First-principles data

| formula | space group | system | theory | remark | highest-frequency Γ mode without LO–TO splitting [cm^-1] | measured |
|---|---|---|---|---|---|---|
| Al4Pt2MoTi | #47 | - | PBEsol | without LO-TO splitting | 398 | - |
| NiPtSn2 | P-3m1 | - | HSE06 | without LO-TO splitting | 244 | - |
| Pb4GeS4Se | #160 | - | PBEsol | without LO-TO splitting | 237 | - |
| Hg4Se3Te | R3m | -2.4% biaxial strain in the (11-20) plane | PBEsol | without LO-TO splitting | 178 | - |
| Rh5Mg | #189 | - | PBEsol | without LO-TO splitting | 324 | - |
| RuO2 | P42/mnm | - | MACE-MPA-0 (machine-learned potential) | without LO-TO splitting | 571 | highest zone-centre phonon 716 cm⁻¹ (rutile, single crystal, B2g, highest of Raman-active modes only, Raman scattering) |
| MgBeZnSe3 | P3m1 | - | r2SCAN | without LO-TO splitting | 517 | - |
| TiCuAl2 | I-4m2 | - | PET-OMat-S (machine-learned potential) | without LO-TO splitting | 353 | - |
| Ga3AlN2Sb2 | Pmm2 | - | r2SCAN | without LO-TO splitting | 708 | - |
| GaCu5 | #65 | - | PBEsol | without LO-TO splitting | 241 | - |
| RuInNaH6 | #149 | - | PBEsol | without LO-TO splitting | 1976 | - |
| ordered In0.25Al0.75N | #156 | at p = 4 GPa | r2SCAN | without LO-TO splitting | 855 | - |
| Al3ZnY2 | #194 | - | PBEsol | without LO-TO splitting | 372 | - |
| Zn2La2AsSbO2 | #99 | (001) in-plane biaxial strain of +2.4% | PBEsol | without LO-TO splitting | 380 | - |
| AlIn4CuSe8 | #111 | - | PBEsol | without LO-TO splitting | 358 | - |
| Li3PS4 | #215 | - | PBEsol | without LO-TO splitting | 528 | - |
| ordered As2Se1.5Te1.5 | #8 | -3% biaxial strain parallel to (100), zero out-of-plane strain | rVV10 | without LO-TO splitting | 223 | - |
| ZnPd6Mo | #123 | - | HSE06 | without LO-TO splitting | 228 | - |
| Zr3SSeTe4 | #156 | - | r²SCAN+rVV10 | without LO-TO splitting | 283 | - |
| Ta3AlC2 | P63/mmc | at 4 GPa | PET-MAD-S 1.6 (machine-learned potential) | without LO-TO splitting | 671 | - |
| HgNiYGe2 | #119 | - | PBEsol | without LO-TO splitting | 277 | - |
| CsCl-type CsH | #221 | - | HSE06 | without LO-TO splitting | 314 | - |
| OsMnSi4 | #123 | - | MACE-MPA-0 (machine-learned potential) | without LO-TO splitting | 462 | - |
| Mg4Au4GaHg3 | P-43m | - | r2SCAN | without LO-TO splitting | 228 | - |
| In4IrPdLa2 | #38 | - | r2SCAN | without LO-TO splitting | 151 | - |
| AuSr2As | #225 | - | vdW-DF | without LO-TO splitting | 124 | - |
| kesterite-type SnZnCu2Se4 | - | uniaxial strain ε = -3% along [001] | r2SCAN | without LO-TO splitting | 226 | unstrained SnZnCu2Se4 (I-4): highest zone-centre phonon 236 cm⁻¹ (powder, Raman) |
| AlZn2Nb | #123 | - | HISS+SOC | without LO-TO splitting | 336 | - |
| Zn2AuCaSi | #107 | uniaxial strain ε = -1.2% along [100] | r2SCAN | without LO-TO splitting | 336 | - |
| InAl5P6 | C222 | - | GFN1-xTB (tight binding) | without LO-TO splitting | 394 | - |
| Th3Se3H3IBr2 | #8 | - | SevenNet-0+D3(BJ) (machine-learned potential) | without LO-TO splitting | 1096 | - |
| AlB2-type HfB2 | - | uniaxial [11-20] strain of +3%, laterally clamped | HSE06 | without LO-TO splitting | 818 | - |